First-principles data

crystal & space group & case & observed & theory & compression modulus [GPa] \\
\hline
cubic zinc telluride (ZnTe) & F-43m, No. 216 & - & bulk modulus 51 GPa (cubic ZnS type, mean cation polyhedral modulus, equals crystal's by symmetry) & r2SCAN+rVV10, Reuss's bound at 300 K & 51 \\
alpha-aluminum & - & - & bulk modulus 77 GPa (approximate value) & OFR2 & 90 \\
YGG (yttrium gallium garnet) & - & - & bulk modulus 175 GPa (garnet, single crystal, from measured elastic constants, Brillouin scattering) & vdW-DF-cx & 168 \\
Nb2AlC MAX phase & P63/mmc & - & bulk modulus 208 GPa (anvil cell compression) & vdW-DF2 & 155 \\
rocksalt titanium nitride & - & - & bulk modulus 318 GPa (rock-salt) & SCAN & 302 \\
Eu & Im-3m & - & Eu (bcc, Im-3m): bulk modulus 8.3 GPa (300 K) & r2SCAN0 & 13 \\
hexagonal Re2C & P63/mmc, No. 194 & - & bulk modulus 375 GPa (single crystal, single-crystal XRD under compression) & DFT (r2SCAN) & 428 \\
matlockite-type BaClF & P4/nmm & - & bulk modulus 45 GPa (powder, high-pressure X-ray diffraction) & vdW-DF-cx & 47 \\
MnP-type nickel monosilicide & Pnma, No. 62 & - & bulk modulus 165 GPa (powder, 300 K, synchrotron X-ray diffraction in a diamond anvil cell) & r2SCAN+D3 & 186 \\
ZrGeO4 & I41/a & - & bulk modulus 238 GPa & DFT-PBE & 202 \\
tiemannite (mercury selenide) & - & - & bulk modulus 53.8 GPa & vdW-DF-cx & 49 \\
O'3-sodium nickel oxide & - & - & bulk modulus 119.6 GPa (monoclinic Jahn-Teller distorted layered, 290 K, high-pressure neutron powder diffraction) & vdW-DF3-opt2 & 121 \\
YNi2B2C & I4/mmm & - & bulk modulus 201.6 GPa (single crystal, 77 K, from ultrasonic single-crystal elastic constants) & vdW-DF2 & 155 \\
skutterudite CoAs3 & Im-3 & - & bulk modulus 101 GPa (skutterudite) & DFT (r2SCAN) & 124 \\
orthorhombic molybdenum borocarbide (Mo2BC) & Cmcm, No. 63 & - & - & DFT-PBEsol & 340 \\
rocksalt rubidium chloride & - & geometry from r2SCAN plus rVV10 nonlocal correlation & bulk modulus 15.6 GPa (rocksalt, 293 K) & RPA & 19 \\
bixbyite yttrium oxide & - & - & bulk modulus 149.5 GPa (single crystal, Brillouin scattering) & optB86b-vdW & 145 \\
ferrosilite (ferrous metasilicate) & Pbca, No. 61 & - & bulk modulus 101 GPa (ferrosilite, 298 K, adiabatic, Voigt-Reuss-Hill average) & r2SCAN0, Reuss's bound, as under hydrostatic pressure & 94 \\
Cu6Sn5 & C2/c & - & bulk modulus 84.4 GPa (ultrasonic pulse-echo) & AM05 & 95 \\
zincblende indium arsenide & F-43m, No. 216 & - & bulk modulus 58 GPa & MS2 & 56 \\
beta-silver iodide & - & - & bulk modulus 23.84 GPa (wurtzite, 298 K, adiabatic, Hill average of measured single-crystal constants, ultrasonic pulse) & optB86b-vdW & 30 \\
MnV2O4 & Fd-3m & - & - & AM05 & 169 \\
AlB2-type chromium diboride & - & - & bulk modulus 240.2 GPa (single crystal, 300 K, rectangular parallelepiped resonance) & r2SCAN+D3 & 236 \\
chalcopyrite AgGaS2 & I-42d & - & bulk modulus 66.8 GPa & PBE0 & 66 \\